Calculated properties

GGA-PBE run on rhombohedral ruthenium monoaluminide [R-3m], Ga_Al, 1-in-16 doping, with -1.5% equibiaxial strain parallel to (111) finished: density of states within about 0.4 eV of the Fermi level = 0.712 states/eV per atom
rSCAN run on baddeleyite-type hafnium(IV) oxide, (010) facet, 10.3-Å-thick slab finished: ionization energy = 3.80 eV
GGA-PBEsol run on beta-Ga2Se3 [Cc] finished: lattice constant a = 6.664 Å, lattice constant b = 11.66 Å, lattice constant c = 6.653 Å, density = 5.109 g/cm³, mean distance to the nearest neighbour = 2.400 Å, β of the conventional cell = 108.9 °; vs experiment: a = 6.66 Å (diffraction structure determination, on the paper's own axes)
DFT-LDA run on TaWS3Te [P3m1], neutral Te vacancy, 24-atom cell, from the pure elements (remark: doubtful: it includes the strain energy of another functional's geometry) finished: defect formation energy = 2.59 eV
DFT-LDA run on orthorhombic Hg2ZnSeTe2 [Imm2], (100) facet, 6.6-Å-thick slab finished: electron affinity = 4.25 eV
PET-MAD-S 1.6 (machine-learned potential) run on orthorhombic LiAgF2 [Pmn21], (110) facet, 8.5-Å-thick slab finished: surface energy = 0.35 J/m2
rev-vdW-DF2 run on rhombohedral BaSnPCl [R3m] finished: energy of formation = -1.24 eV/atom
GGA-PBE run on t-zirconium(IV) oxide finished: lattice constant a = 3.621 Å, lattice constant c = 5.283 Å, density = 5.908 g/cm³, mean distance to the nearest neighbour = 2.077 Å, shortest distance between two atoms = 2.077 Å; vs experiment: a = 5.11 Å (tetragonal, face-centred fluorite-type cell), density = 6.1 g/cm³ (tetragonal, theoretical density)
revTPSS run on hexagonal NbW2SnS8 [P-6m2], Te_S (site 2 of 4), site fraction 1/24 (remark: doubtful: it includes the strain energy of another functional's geometry) finished: substitution energy = 0.99 eV
GGA-PBE run on monoclinic Si2CGe [Cm], (010) facet, 8.6-Å-thick slab (remark: doubtful: it includes the strain energy of another functional's geometry) finished: surface energy = 0.63 J/m2
GGA-PBEsol run on tetragonal SrCaSbI [P4/mmm], (110) facet, 16.5-Å-thick slab finished: mean distance to the nearest neighbour = 3.164 Å, distance between the film's outermost nuclei = 13.47 Å, shortest distance between two atoms = 3.163 Å
RPBE run on tantalum(III) nitride, (11-20)-oriented film, film thickness ~7 Å finished: work function = 4.31 eV
r2SCAN+D3(BJ) run on trigonal WSeTe [P-3m1], two-dimensional structure, 2-layer slab finished: mean electron mass = 0.36 m_e
GGA-PBEsol run on monoclinic Hf2ZrGeSi2N8 [C2] finished: energy of formation = -1.12 eV/atom
GGA-PBE run on monoclinic Cd3MnZn2O6 [Cm] finished: mean distance from Zn to its 4 nearest neighbours = 2.026 Å, mean distance from Mn to its 4 nearest neighbours = 2.044 Å
r2SCAN meta-GGA run on rhombohedral TiNbRu4Al2 [R-3m], (10-10) facet, 6.3-Å-thick slab finished: density of states within about 0.2 eV of the Fermi level = 0.629 states/eV per atom
PET-OMAD-S (machine-learned potential) run on monoclinic BaHgPb [C2/m], (001) facet, 12.2-Å-thick slab finished: surface energy = 0.38 J/m2
GGA-PBEsol run on hexagonal cobalt monoaluminide [P-6m2], (11-20) facet, 6.8-Å-thick slab finished: net moment = 0.34 μB/atom
PET-OMat-S (machine-learned potential) run on monoclinic Nb2S5 [C2], (100) facet, 19.5-Å-thick slab finished: surface energy = 0.11 J/m2
GGA-PBEsol run on Fe2CoNiB2 [Fmm2], neutral C interstitial, 36-atom cell, from the pure elements finished: defect formation energy = 3.20 eV
WC run on tetragonal Pb2SeS [P4/mmm] finished: theoretical band gap = 0.25 eV; vs experiment: PbS0.5Se0.5 (alloy, Fm-3m): band gap = 0.33 eV (300 K)
MACE-MPA-0+D3(BJ) (machine-learned potential) run on 2H β-gallium monoselenide, Zn_Ga, site fraction 1/16 finished: substitution energy = 0.55 eV
GGA-PBEsol run on trigonal ZrTaNb2N4 [P3m1], (11-20) facet, 6.0-Å-thick slab finished: mean distance to the nearest neighbour = 2.069 Å, distance between the film's outermost nuclei = 4.634 Å, shortest distance between two atoms = 1.985 Å
GGA-PBEsol run on tetragonal TiHf2C2N [I4mm], neutral Vac_Hf (next to 5 C and 1 N), calculated in a cell of 30 atoms finished: density of states within about 0.4 eV of the Fermi level = 0.267 states/eV per atom
GGA-PBEsol run on hexagonal quicksilver [P6/mmm], Mg_Hg (11-fold site), site fraction 1/27 (remark: doubtful) finished: substitution energy = -0.51 eV
HSE06 hybrid DFT run on wurtzite aluminum monophosphide, (11-20) facet, 3.9-Å-thick slab finished: ionization energy = 6.50 eV
GGA-PBEsol run on hexagonal LuAl3 [P63/mmc] finished: density of states within about 0.4 eV of the Fermi level = 0.375 states/eV per atom
vdW-DF-cx run on trigonal Al3PAs2 [P3m1], (11-20) facet, 7.9-Å-thick slab finished: ionization energy = 5.40 eV
r2SCAN meta-GGA run on cubic MgCu4Sn [F-43m], neutral Mg_Sn, calculated in a cell of 24 atoms finished: density of states within about 0.4 eV of the Fermi level = 0.314 states/eV per atom
GGA-PBEsol run on V2MnFe [P4/mmm], (110) surface, 6.0 Å film finished: surface energy = 3.10 J/m2
rSCAN run on tetragonal ZrOS [P4/nmm], (100) surface, 3.6 Å film finished: ionization energy = 6.75 eV
r2SCAN meta-GGA run on orthorhombic WMn2B4 [Immm], (010) facet, 4.6-Å-thick slab (remark: doubtful: it includes the strain energy of another functional's geometry) finished: surface energy = 3.21 J/m2